First-principles data

CoZnSb (space group F-43m)
functional: PBEsol
atomic volume: 16 Å³ per atom

hexagonal Al₃Pt₂Y (space group #191)
functional: PBEsol
atomic volume: 17 Å³ per atom

Ruddlesden-Popper SnBa₂O₄ (space group #139), biaxially strained by +0.8% in the (001) plane
functional: TM
atomic volume: 17 Å³ per atom
experiment: unstrained SnBa2O4 (I4/mmm): volume = 16.17 Å³/atom (diffraction)

monoclinic Zn₂SrCs₂S₄ (space group #12)
functional: SevenNet-l3i5 (machine-learned potential)
atomic volume: 29 Å³ per atom

tetragonal ZrCu₄Te₄ (space group #121)
functional: r²SCAN
atomic volume: 25 Å³ per atom

orthorhombic Mo₂WVSi₈ (space group #47)
functional: HSE06
atomic volume: 13 Å³ per atom

tetragonal AgTa₂ (space group #139)
functional: BEEF-vdW
atomic volume: 18 Å³ per atom

trigonal Au₂Pt₃ (space group #164)
functional: PBEsol
atomic volume: 16 Å³ per atom

rhombohedral Lu₂MgGeO₆ (space group #148)
functional: r²SCAN
atomic volume: 11 Å³ per atom

Zr2N (space group Pnnm)
functional: PBEsol
atomic volume: 16 Å³ per atom

RbIO3 (space group Pmn21)
functional: LDA
atomic volume: 17 Å³ per atom
experiment: RbIO3 (Pm-3m): volume = 18.47 Å³/atom (diffraction)

Ni2B (space group I4/mcm), +1.2% uniaxial strain along [001]
functional: r²SCAN
atomic volume: 9 Å³ per atom
experiment: unstrained Ni2B (I4/mcm): volume = 8.82 Å³/atom (diffraction)